Simulation summary

Task: estimate the HSEsol result for BiSb3Te6 (Pm).
Answer: theoretical direct band gap 0.206 eV
When BiSb3Te6 (alloy, R-3m) is measured, the band gap is 0.17 eV (FTIR absorption edge).

Task: estimate the HSE06@PBE result for an ultrathin sheet of SnSO4 (Pnma) (number of layers: 2).
Answer: theoretical direct band gap 5.045 eV

Task: estimate the HSE06@PBE result for a (110) slab of tetragonal GeS2 (I-42d) (13.8 Å thick film).
Answer: theoretical direct band gap 3.108 eV

Task: estimate the r²SCAN+rVV10 result for HAlO2 (Cmc21).
Answer: theoretical direct band gap 6.124 eV

Task: estimate the HSE06 result for CuI (P3m1).
Answer: theoretical direct band gap 2.848 eV
As measured, CuI (F-43m) has a band gap of 3.1 eV (approximate value).

Task: estimate the HSE06 result for an ultrathin sheet of Sb2SeTe2 (R3m) (number of layers: 3).
Answer: theoretical direct band gap 0.247 eV
As measured, bulk Sb2SeTe2 (R-3m) has a band gap of 0.34 eV (296 K, optical transmission).

Task: estimate the PBEsol result for a (100) slab of Ga3AsSb2 (Imm2) (8.4 Å thick film).
Answer: theoretical direct band gap 0.855 eV

Q: What does HSE06@PBE give for rutile MgF2 (P42/mnm)?
A: The theoretical direct band gap is 9.342 eV.
Experiment gives it a band gap of 12.4 eV (reflectance).

Q: What does HSE03 give for a (100) slab of orthorhombic MgGeN2 (13.8 Å thick film)?
A: The theoretical direct band gap is 2.414 eV.
As measured, MgGeN2 (Pna21) has a band gap of 4.28 eV (film, optical transmittance).

Task: estimate the HSE06@PBE result for PbMgSSe (R3m).
Answer: theoretical direct band gap 1.643 eV

Task: estimate the RPBE result for a (010) slab of SnSi3 (Fmm2) (H-terminated 9.6 Å slab).
Answer: theoretical direct band gap 1.079 eV

Q: What does r2SCAN give for GeSi2 (Imm2)?
A: The theoretical direct band gap is 1.314 eV.

Task: estimate the RPBE+D3 result for a (110) slab of zinc blende AlP (F-43m) (3.9 Å thick film).
Answer: theoretical direct band gap 2.452 eV
As measured, bulk AlP (cubic, F-43m) has a smallest direct gap of 3.6 eV (4.2 K, at Γ point).

Q: What does PBE give for a (0001) slab of alpha-quartz SiO2 (P3121) (7.3 Å thick film)?
A: The theoretical direct band gap is 4.174 eV.
Experimentally, bulk SiO2 (P42/mnm) has an optical gap of 8.75 eV (single crystal, 290 K, optical absorption threshold).

Q: What does PBE+D3 give for Ge7Si (C2/m)?
A: The theoretical direct band gap is 0.253 eV.

Q: What does PBEsol give for the (100) surface of In3Ga2As5 (Imm2) (4.2 Å film)?
A: The theoretical direct band gap is 1.488 eV.

Q: What does HSE06@PBE give for a (110) film of GaAlN2 (about 10 Å thick ({100} on the underlying cubic axes))?
A: The theoretical direct band gap is 2.545 eV.

Task: estimate the HSE06 result for zinc-blende CdTe (F-43m).
Answer: theoretical direct band gap 1.603 eV
When CdTe (F-43m) is measured, the band gap is 1.43 eV (zincblende, 298 K).

Task: estimate the r2SCAN result for Zn4S3Se (P3m1).
Answer: theoretical direct band gap 2.209 eV

Q: What does PBEsol+D3 give for the (11-20) surface of BiGaO3 (R3c) (8.3 Å film)?
A: The theoretical direct band gap is 2.260 eV.

Q: What does HSE06@PBE give for 1T-SnSe2?
A: The theoretical direct band gap is 1.489 eV.
Measurements on SnSe2 (P-3m1) find a smallest direct gap of 1.62 eV (CdI2 type (C6), direct transition, optical absorption).

Task: estimate the RPBE result for a (100) slab of monoclinic GaAlO3 (11.5 Å thick film).
Answer: theoretical direct band gap 3.413 eV
Measurements on GaAlO3 (alloy, R-3c) find a band gap of 6.45 eV (film, XPS energy-loss onset).

Q: What does LDA give for a (100) slab of B3N2As (Imm2) (7.1 Å thick film)?
A: The theoretical direct band gap is 1.530 eV.

Task: estimate the r2SCAN result for an ultrathin sheet of orthorhombic GeS (Pnma) (number of layers: 4).
Answer: theoretical direct band gap 1.536 eV
In the lab, bulk GeS (Pnma) shows a smallest direct gap of 1.6 eV (single crystal, room-temperature absorption).

Q: What does RPBE give for a (110) slab of CsKF2 (P4/mmm) (8.8 Å thick film)?
A: The theoretical direct band gap is 4.221 eV.

Q: What does LDA give for a (100) slab of GeTiO4 (Cmmm) (6.5 Å thick film)?
A: The theoretical direct band gap is 2.271 eV.

Q: What does HSE06@PBE give for an ultrathin sheet of MoSTe (Cm) (number of layers: 2)?
A: The theoretical direct band gap is 1.411 eV.

Q: What does HSE06@PBE give for a (010) slab of In2GaP2As (Imm2) (6.1 Å thick film)?
A: The theoretical direct band gap is 1.407 eV.

Q: What does LDA give for Al2CS (R3m)?
A: The theoretical direct band gap is 1.698 eV.

Q: What does PBE+D3(BJ) give for Ga2Al3Sb5 (Cm)?
A: The theoretical direct band gap is 0.619 eV.

Task: estimate the PBE0@PBE result for a (010) slab of SnGeO4 (P21/c) (5.0 Å thick film).
Answer: theoretical direct band gap 3.434 eV

Q: What does HSE06@PBE give for an ultrathin sheet of Cd2I3Cl (R-3m) (1-layer)?
A: The theoretical direct band gap is 3.131 eV.